First-principles data

compound & symmetry & system & experimental value & theory & remark & result \\
\hline
In2Al2N3P & Cm & +1% uniaxial strain along [001] & - & DFT-LDA & - & volume 14.8 Å³ per atom \\
HgZn2S3 & Imm2 & - & - & HSE & - & computed band gap 2.05 eV \\
SrCaBr2 & R-3m & -1.5% uniaxial strain along [1-100] & - & BLYP & - & volume 41.5 Å³ per atom \\
BrF2Li & R-3m, no. 166 & - & - & PET-MAD-S 1.6 (machine-learned potential) & doubtful: the cell is unstable against strain in DFT & elastic constant C11 40.79 GPa; elastic constant C12 23.20 GPa; elastic constant C13 20.80 GPa; elastic constant C33 139.8 GPa; elastic constant C44 -14.11 GPa \\
NbPd2 & Cmcm, no. 63 & - & - & r²SCAN & - & density 10.80 g/cm³; mean distance to the nearest neighbour 2.738 Å; lattice constant a 8.397 Å; lattice constant b 4.887 Å; lattice constant c 4.582 Å; mean distance from the Pd site to its 12 nearest neighbours 2.807 Å \\
In2GaAlO6 & P-6m2 & - & - & r²SCAN & - & lowest optical phonon at the zone centre (negative if imaginary) 91.26 cm⁻¹; mean lattice thermal conductivity at 300 K 23.82 W/(m K); lattice thermal conductivity across the c axis at 300 K 25.59 W/(m K); lattice thermal conductivity along the c axis at 300 K 20.29 W/(m K); mean lattice thermal conductivity at 300 K with a single isotope of each element 23.91 W/(m K) \\
Cd6ZrO8 & Fm-3m & - & - & MACE-MPA-0 (machine-learned potential) & - & volume 14.5 Å³ per atom \\
Al3BN4 & R3m & - & - & PBE0 & - & computed band gap 4.98 eV \\
Zr5NbAu2 & P-4m2 & - & - & HSE & - & volume 20.2 Å³ per atom \\
ordered Mg0.5Zn0.5Se & P-4m2, no. 115 & at 3 GPa & - & GGA-PBEsol & - & volume 23.0 Å³ per atom \\
Hg4S3Se & I4/mmm & on the lattice of Cd4S3Se & - & PET-MAD-S 1.6 (machine-learned potential) & without LO-TO splitting & top optical phonon 264 cm⁻¹ \\
NbN & Fm-3m & - & volume = 10.52 Å³/atom (diffraction) & TM & - & volume 10.7 Å³ per atom \\
Ba3Ga2O6 & I4/mmm & - & - & r2SCANh & - & computed band gap 2.21 eV \\
InAgZn & P-6m2 & - & - & GGA-PBEsol & - & density of states within about 0.2 eV of the Fermi level 0.279 states/eV per atom; mean Fermi velocity 11.65 10⁵ m/s; elastic constant C11 115.3 GPa; elastic constant C12 77.87 GPa; elastic constant C13 47.51 GPa; elastic constant C33 77.08 GPa \\
AuCuRuV & Pmmm, no. 47 & - & - & PET-OMat-S (machine-learned potential) & - & lowest optical phonon at the zone centre (negative if imaginary) 51.22 cm⁻¹ \\
MoP (molybdenum monophosphide) & P-6m2, no. 187 & - & highest zone-centre phonon = 409 cm⁻¹ (single crystal, Raman at room temperature) & PET-MAD-S 1.6 (machine-learned potential) & without LO-TO splitting & top optical phonon 371 cm⁻¹ \\
MgS3Se3Zn5 & P3m1, no. 156 & - & - & GGA-PBEsol & - & elastic Debye temperature 301.5 K \\
Al3BP4 & Pmm2 & - & - & HSE & - & computed smallest direct gap 1.652 eV \\
ordered SrSe0.8Te0.2 & Immm, no. 71 & in the Ba5Se4Te lattice & - & GW (G₀W₀@HSE06) & - & computed smallest direct gap 3.517 eV \\
Nb2PtTi & P4_2/mmc, no. 131 & - & - & GGA-PBEsol & - & energy of formation -0.54 eV per atom \\
ordered Cd0.5Hg0.5S & Pmc2_1, no. 26 & - & - & PET-OMat-S (machine-learned potential) & - & lowest optical phonon at the zone centre (negative if imaginary) 24.81 cm⁻¹ \\
AgGa2SrZn & I-4m2, no. 119 & - & - & GGA-PBEsol & without LO-TO splitting & top optical phonon 195 cm⁻¹ \\
ZnSnAs2 (zinc tin diarsenide) & R3m, no. 160 & - & ZnSnAs2 (I-42d): formation enthalpy = -58.6 kJ/mol & HSE & doubtful: it includes the strain energy of another functional's geometry & energy of formation -0.22 eV per atom \\
AuFe2Ir & C2/m, no. 12 & - & - & MS-B86bl & - & density of states within about 0.4 eV of the Fermi level 0.764 states/eV per atom; spin polarisation near the Fermi level -36.78 %; largest spin moment on one atom 3.123 μB \\